DFT results

| compound | space group | system | functional | remark | result | measured |
|---|---|---|---|---|---|---|
| hexagonal AuYO2 | P63/mmc, hexagonal | - | r2SCAN | - | a-axis length 3.555 Å; lattice constant c 12.07 Å; crystal density 7.992 g/cc; avg. NN distance rNN 2.087 Å; average distance d_avg from Y to the 6 nearest atoms 2.281 Å | - |
| Hf2Cu3 | P4/nmm | - | SevenNet-0 (machine-learned potential) | - | V/N 16.0 Å3/atom | - |
| orthorhombic Cu2GeSe3 | Imm2, orthorhombic | - | PBEsol | - | V/N 21.2 Å3/atom | Cu2GeSe3 (Cc): volume = 21.48 Å³/atom (293 K, diffraction) |
| V2Co3Rh3 | R-3m | 1 + 1 superlattice | RPA@r2SCAN | - | formation enthalpy -0.20 eV per atom | - |
| W2B | Pbcn | - | HSE06 | doubtful: it includes the strain energy of another functional's geometry | formation enthalpy -0.10 eV per atom | W2B (tetragonal C16 CuAl2-type, I4/mcm): formation enthalpy = -65.3 kJ/mol (298 K) |
| monoclinic SnMgN2 | Cm, monoclinic | - | HSE06 | - | V/N 13.9 Å3/atom | - |
| cubic RhCoNb6 | Pm-3, cubic | 1/1 superlattice | r2SCAN-L | - | DOS near EF (about ±0.4 eV) 0.964 states/eV per atom | - |
| monoclinic Li2SiS3 | Cc, monoclinic | - | PBEsol | - | crystal density 1.975 g/cc; avg. NN distance rNN 2.206 Å; a-axis length 6.438 Å; length of lattice vector b 11.96 Å; lattice constant c 6.186 Å; angle between the a and c axes of the conventional cell 102.7 ° | Li2SiS3 (equilibrium orthorhombic, Cmc21): density = 1.97 g/cm³ (calculated from lattice parameters) |
| orthorhombic Sc4BC | Imma, orthorhombic | 1/1 superlattice | PET-MAD-S 1.6 (machine-learned potential) | - | bulk elastic modulus 55 GPa | - |
| 2H-AlCuO2 | - | - | PBE0 | - | theoretical band gap 4.26 eV | - |
| monoclinic AlZrHf | C2/m, monoclinic | 2/2 superlattice | r2SCAN+SOC | - | DOS near EF (about ±0.4 eV) 0.794 states/eV per atom | - |
| hexagonal Zr2SrBaAs4 | P-6m2, hexagonal | 1/1 superlattice | HSE06 | doubtful: it includes the strain energy of another functional's geometry | formation enthalpy -1.31 eV per atom | - |